Simulation summary

1. Co2FeAl (Fm-3m), +1.5% uniaxial strain along [001]: revTPSS (remark: doubtful) mean density of states in a window of roughly ±0.2 eV centred on EF 0.233 states/eV per atom, spin polarisation of the electronic states near the Fermi level 81.86 %
2. PbCl2 (lead chloride), isolated sheet, +4.5% biaxial strain in its plane: PET-OMat-S (machine-learned potential) (remark: without LO-TO splitting) maximum zone-center phonon frequency (no LO-TO splitting) 151 1/cm
3. In1 Mg3 Mn2 (Fd-3m): DFT-PBE atomic volume 20.1 Å³ per atom
4. Ba1 Sb2 (P6/mmm): r2SCAN+D3(BJ) atomic volume 36.0 Å³ per atom; vs experimental value: Ba1 Sb2 (P21/m): volume 35.13 Å³/atom (diffraction)